First-principles data

Task: estimate the rMS-RPBEl result for Au₅ZnAl₂ in Cmmm.
Answer: D(E) averaged from about 0.2 eV below to about 0.2 eV above EF 0.199 states/eV per atom

Task: estimate the LDA (VWN) result for Y2CuSn in P4/mmm (on the lattice of Y2AgSn).
Answer: D(E) averaged from about 0.2 eV below to about 0.2 eV above EF 0.944 states/eV per atom and avg. Fermi velocity vF 2.884 10⁵ m/s

Task: estimate the DFT-LDA result for Cr₂Fe in P-3m1 (2.5 GPa).
Answer: D(E) averaged from about 0.2 eV below to about 0.2 eV above EF 1.592 states/eV per atom, electron spin polarization in an energy window around EF 61.55 % and maximum local spin moment 1.259 μ_B

Task: estimate the GGA-PBEsol result for B2 zirconium cobalt (remark: not the ground state).
Answer: net magnetization 0.23 Bohr magnetons per atom

Q: What does CAM-B3LYP give for GeTiO₄ in Pmmm?
A: The theoretical Eg (direct) is 6.275 eV.

Task: estimate the GGA-PBEsol result for LaLu2In3 in P4/mmm.
Answer: c33 84.48 GPa, c44 51.65 GPa and Poisson's ratio (Voigt–Reuss–Hill average) 0.307

Q: What does rVV10 give for Na₂AcYTe₂S₂ in P2/m (remark: doubtful: it includes the strain energy of another functional's geometry)?
A: The ΔHf is -1.57 eV/atom.

Q: What does PBEsol+SOC give for InSnSb₂ in R-3m (remark: doubtful)?
A: The D(E) averaged from about 0.2 eV below to about 0.2 eV above EF is 0.527 states/eV per atom.

Q: What does evGW0@PBEsol give for Mg₃SSe₂ in Immm?
A: The theoretical bandgap energy is 3.19 eV.

Q: What does HSE give for MgPb3S4 in P3m1?
A: The theoretical bandgap energy is 1.76 eV.

Task: estimate the HSE result for CaBi₂ in P2₁/m (using the CaSb₂ cell parameters).
Answer: theoretical bandgap energy 0.00 eV
Experiment gives unstrained CaBi2 (Cmcm) a band gap of 0 eV (a metal, no gap).

Task: estimate the PET-OMAD-S (machine-learned potential) result for Mg₂CuGaTe₄ in I-42m.
Answer: ΔHf -0.49 eV/atom

Q: What does GGA-PBEsol give for Y₂AgC in R-3m?
A: The cell volume per atom is 20.4 Å³/atom.

Q: What does GGA-PBEsol give for RuWO₅ in Amm2 (remark: without LO-TO splitting)?
A: The highest phonon wavenumber at q = 0 (without LO–TO splitting) is 902 1/cm.

Task: estimate the HSE result for Cd₃Sc₃As₃SeS₂ in Cm.
Answer: theoretical Eg (direct) 2.600 eV

Q: What does DD-PBE0 give for CsHgInBr₆ in P312?
A: The theoretical bandgap energy is 4.64 eV.

Q: What does vdW-DF-C09 give for PtNiCuAl₃ in P3m1?
A: The D(E) averaged from about 0.2 eV below to about 0.2 eV above EF is 0.253 states/eV per atom.

Q: What does r²SCAN give for Ti₄ZrN₄ in I4/m ((001) biaxial strain, ε = -3%)?
A: The cell parameter a is 6.668 Å, the c lattice constant is 4.316 Å, the volumetric mass density is 5.862 g/cm3, the mean distance to the closest neighbouring atom is 2.040 Å, the shortest Ti nearest-neighbour distance is 2.022 Å and the maximum distance from Ti to its first-shell neighbors is 2.158 Å.

Q: What does rVV10 give for CClN in Pmmn (1.5 GPa) (remark: without LO-TO splitting)?
A: The highest phonon wavenumber at q = 0 (without LO–TO splitting) is 2222 1/cm.
As measured, CClN (Pmmn) at ambient pressure has a highest zone-centre phonon of 2210 cm⁻¹ (polycrystal, 78 K, Raman).

Task: estimate the GGA-PBEsol result for Mg2Pd3Ga in P-3m1.
Answer: ΔHf -0.71 eV/atom

Task: estimate the optPBE-vdW result for InSn in P4/mmm (+2% uniaxial strain along [100]).
Answer: D(E) averaged from about 0.2 eV below to about 0.2 eV above EF 0.560 states/eV per atom and avg. Fermi velocity vF 10.38 10⁵ m/s

Task: estimate the PBEsol+DMFT result for V₃W₅ in Im-3m.
Answer: max. long-lived d moment (PM state) 0.073 μ_B, maximum equal-time d-shell moment 1.780 μ_B and mass enhancement m*/m 1.090

Task: estimate the DFT-LDA result for B1 calcium monotelluride (1.5 GPa).
Answer: mean clamped-ion dielectric constant 6.956, directionally averaged long-wavelength refractive index 2.638 and ne − no 0.000

Task: estimate the r²SCAN result for CrB-type calcium monosilicide (uniaxial [100] strain of -2%).
Answer: electrical resistivity at 300 K 31.6 micro-ohm cm
When unstrained CaSi (Cmcm) is measured, the resistivity is 282 μΩ cm (polycrystal, 273 K).

Task: estimate the CHGNet 0.3.0+D3(BJ) (machine-learned potential) result for BaPbWO₆ in P312 (remark: without LO-TO splitting).
Answer: highest phonon wavenumber at q = 0 (without LO–TO splitting) 664 1/cm

Q: What does HSE give for Ta4GaSiN2 in P-6m2 (on the lattice of V4GaSiN2)?
A: The theoretical bandgap energy is 0.00 eV.

Q: What does MACE-MPA-0+D3(BJ) (machine-learned potential) give for ordered Cd₀.₂₅Hg₀.₂₅Zn₀.₅S in Cm (uniaxial [010] strain of -0.75%)?
A: The E(ε) − E(0) is 0.235 meV atom⁻¹ and the axial stress under uniaxial loading (tensile positive) is -0.453 GPa.

Q: What does PET-OMAD-S (machine-learned potential) give for InAl3P2As2 in P-4m2 (+2% uniaxial strain along [110])?
A: The mean phonon thermal conductivity κph at a temperature of 300 K is 14.59 W m⁻¹ K⁻¹, the 300 K lattice thermal conductivity (LTC) transverse to the c axis is 17.81 W m⁻¹ K⁻¹, the κL,c(300 K) is 8.170 W m⁻¹ K⁻¹ and the directionally averaged lattice thermal conductivity at 300 K without isotope scattering is 14.61 W m⁻¹ K⁻¹.

Task: estimate the DFT-LDA result for scandium(III) chloride in Pm-3m.
Answer: theoretical Eg (direct) 3.131 eV

Q: What does HSE give for fluorite-type LaH2 in Fm-3m?
A: The D(E) averaged from about 0.2 eV below to about 0.2 eV above EF is 0.247 states/eV per atom and the avg. Fermi velocity vF is 6.515 10⁵ m/s.

Q: What does DFT-LDA give for Al5P3As2 in Cm (remark: doubtful)?
A: The effective mass of electrons is 0.32 m_e.

Q: What does r2SCAN+rVV10 give for In₅AlP₆ in P3m1?
A: The effective mass of electrons is 0.11 m_e.